Crystal	Symmetry	Case	experiment	Theory	Result
ScInO3	R32, no. 155	-0.5% [1-100] uniaxial strain	-	PBEsol	unit-cell edge length a 5.382 Å; lattice constant c 14.47 Å; density ρ 5.682 g/cc; average nearest-neighbor distance ⟨dNN⟩ 2.090 Å; shortest Sc–neighbor distance in the first coordination shell 2.063 Å; d_max from Sc to its first coordination shell 2.184 Å
NbRu2IrO8	Imm2	-	-	r2SCAN	unit-cell edge length a 6.456 Å; unit cell dimension b 6.575 Å; lattice constant c 6.149 Å; density ρ 7.828 g/cc; average nearest-neighbor distance ⟨dNN⟩ 1.969 Å; d_max from Ir to its first coordination shell 1.998 Å
ordered Sc0.6Al0.4N	R-3m, no. 166	-	-	PBEsol	unit-cell edge length a 3.053 Å; lattice constant c 37.34 Å; density ρ 4.278 g/cc; average nearest-neighbor distance ⟨dNN⟩ 2.146 Å; shortest Al–neighbor distance in the first coordination shell 2.089 Å; d_max from Al to its first coordination shell 2.110 Å
omega-titanium	-	-	a = 4.63, c = 2.81 Å (ω); Ti (α, hexagonal, P63/mmc): density 4.5 g/cm³	PBE	unit-cell edge length a 4.581 Å; lattice constant c 2.832 Å; density ρ 4.634 g/cc; average nearest-neighbor distance ⟨dNN⟩ 2.707 Å
Ti3VSi2Ge2	Pmmm, no. 47	biaxial ε∥ = +1.6%, (001) plane	-	r2SCAN	unit-cell edge length a 3.637 Å; unit cell dimension b 4.509 Å; lattice constant c 7.348 Å; density ρ 5.458 g/cc; average nearest-neighbor distance ⟨dNN⟩ 2.574 Å; shortest V–neighbor distance in the first coordination shell 2.553 Å
Ti6VSiC4	P-6m2, no. 187	-	-	r2SCAN	unit-cell edge length a 3.047 Å; lattice constant c 18.38 Å; density ρ 4.656 g/cc; average nearest-neighbor distance ⟨dNN⟩ 2.222 Å
Ni4GeSi3	Pm	-0.8% biaxial strain in the (001) plane	-	PBE	unit-cell edge length a 5.208 Å; unit cell dimension b 3.348 Å; lattice constant c 5.741 Å; density ρ 6.497 g/cc; average nearest-neighbor distance ⟨dNN⟩ 2.299 Å; shortest Si–neighbor distance in the first coordination shell 2.276 Å
CaHfH6	C2/m, no. 12	-	-	LDA	unit-cell edge length a 6.419 Å; unit cell dimension b 3.235 Å; lattice constant c 6.410 Å; density ρ 6.285 g/cc; average nearest-neighbor distance ⟨dNN⟩ 1.968 Å; conventional unit-cell parameter β 116.9 degrees
Au3CuSn4	P2/m, no. 10	-	-	r2SCAN	unit-cell edge length a 5.461 Å; unit cell dimension b 4.336 Å; lattice constant c 7.417 Å; density ρ 10.68 g/cc; average nearest-neighbor distance ⟨dNN⟩ 2.744 Å; conventional unit-cell parameter β 90.54 degrees
Sr2HfSnO6	I4/m, no. 87	-	-	r2SCAN	unit-cell edge length a 5.717 Å; lattice constant c 8.229 Å; density ρ 7.018 g/cc; average nearest-neighbor distance ⟨dNN⟩ 2.171 Å
colquiriite-type LiCaCrF6	-	-	a = 5.095, c = 9.72 Å (LiCaAlF6 type)	PBEsol	unit-cell edge length a 5.084 Å; lattice constant c 9.762 Å; density ρ 3.237 g/cc; average nearest-neighbor distance ⟨dNN⟩ 1.959 Å; shortest Li–neighbor distance in the first coordination shell 2.017 Å; d_max from Li to its first coordination shell 2.017 Å
LiRh2Si2	P4/mbm, no. 127	-	a = 6.981, c = 2.746 Å (X-ray diffraction)	r2SCAN	unit-cell edge length a 6.989 Å; lattice constant c 2.738 Å; density ρ 6.679 g/cc; average nearest-neighbor distance ⟨dNN⟩ 2.493 Å
ordered Zr0.5Ti0.5O2	P-4m2, no. 115	at 2 gigapascals	Zr0.5Ti0.5O2 (orthorhombic, Pbcn) at ambient pressure: density 5.15 g/cm³ (theoretical density from unit cell)	PBEsol	unit-cell edge length a 3.471 Å; lattice constant c 5.121 Å; density ρ 5.465 g/cc; average nearest-neighbor distance ⟨dNN⟩ 1.981 Å; shortest Zr–neighbor distance in the first coordination shell 2.011 Å; d_max from Zr to its first coordination shell 2.011 Å
Sr2Pd2In	C2/c	+1.5% biaxial strain in the (100) plane	Sr2Pd2In (C2/c): a = 10.487, b = 6.035, c = 8.306 Å (Crystal structure determination, on the paper's own axes)	r2SCAN	unit-cell edge length a 10.34 Å; unit cell dimension b 6.146 Å; lattice constant c 8.492 Å; density ρ 6.382 g/cc; average nearest-neighbor distance ⟨dNN⟩ 2.941 Å; shortest In–neighbor distance in the first coordination shell 2.774 Å
InAlP2	P3m1	-	-	PBEsol	unit-cell edge length a 3.999 Å; lattice constant c 6.586 Å; density ρ 3.709 g/cc; average nearest-neighbor distance ⟨dNN⟩ 2.412 Å; shortest Al–neighbor distance in the first coordination shell 2.366 Å; d_max from Al to its first coordination shell 2.418 Å
orthorhombic CaCl2	Pnnm	-	a = 6.24, c = 4.2 Å (on the paper's own axes), density 2.15 g/cm³ (hydrophilite)	PBE	unit-cell edge length a 6.401 Å; unit cell dimension b 6.502 Å; lattice constant c 4.196 Å; density ρ 2.111 g/cc; average nearest-neighbor distance ⟨dNN⟩ 2.761 Å; shortest Cl–neighbor distance in the first coordination shell 2.761 Å
KScCd2F8	Cm, no. 8	+0.75% [010] uniaxial strain	-	PBE	unit-cell edge length a 17.35 Å; unit cell dimension b 4.155 Å; lattice constant c 6.574 Å; density ρ 3.270 g/cc; average nearest-neighbor distance ⟨dNN⟩ 2.104 Å; shortest Sc–neighbor distance in the first coordination shell 1.927 Å
Gd5Zn2Sn	I4/mcm, no. 140	-	-	PBE+U	unit-cell edge length a 8.234 Å; lattice constant c 12.97 Å
monoclinic MnSb2S4	-	biaxial ε∥ = +1.5%, (001) plane	MnSb2S4 (C2/m): a = 12.747, b = 3.799, c = 15.106 Å (single crystal, single-crystal X-ray diffraction, on the paper's own axes); unstrained MnSb2S4 (Pnma): density 4.512 g/cm³ (single crystal, 295 K, X-ray density, single-crystal X-ray diffraction)	r2SCAN+rVV10	unit-cell edge length a 12.76 Å; unit cell dimension b 3.859 Å; lattice constant c 14.85 Å; density ρ 4.266 g/cc; average nearest-neighbor distance ⟨dNN⟩ 2.502 Å; shortest Mn–neighbor distance in the first coordination shell 2.485 Å
GeSnSTe	P4/mmm	at 2 GPa	-	r2SCAN	unit-cell edge length a 4.098 Å; lattice constant c 5.963 Å; density ρ 5.820 g/cc; average nearest-neighbor distance ⟨dNN⟩ 2.898 Å; shortest Te–neighbor distance in the first coordination shell 2.898 Å; d_max from Te to its first coordination shell 2.982 Å
FeCo2Ni	P4/mmm	-	-	PBE	unit-cell edge length a 3.525 Å; lattice constant c 3.567 Å; density ρ 8.706 g/cc; average nearest-neighbor distance ⟨dNN⟩ 2.493 Å
beta-manganese dioxide	-	+1.5% [110] uniaxial strain	unstrained MnO2 (pyrolusite, P42/mnm): density 5 g/cm³; unstrained MnO2 (tetragonal, P42/mnm): a = 4.44, c = 2.89 Å	PBEsol	unit-cell edge length a 4.411 Å; lattice constant c 2.817 Å; density ρ 5.269 g/cc; average nearest-neighbor distance ⟨dNN⟩ 1.868 Å; shortest O–neighbor distance in the first coordination shell 1.863 Å; d_max from O to its first coordination shell 1.905 Å
Tl2Ti3VO9	C2/m, no. 12	-	-	PBE+U	unit-cell edge length a 20.30 Å; unit cell dimension b 3.827 Å; lattice constant c 12.13 Å; conventional unit-cell parameter β 110.8 degrees
Sr2Mg2MnF10	C2/m	-	-	PBE+U	unit-cell edge length a 18.22 Å; unit cell dimension b 5.917 Å; lattice constant c 7.866 Å; conventional unit-cell parameter β 109.5 degrees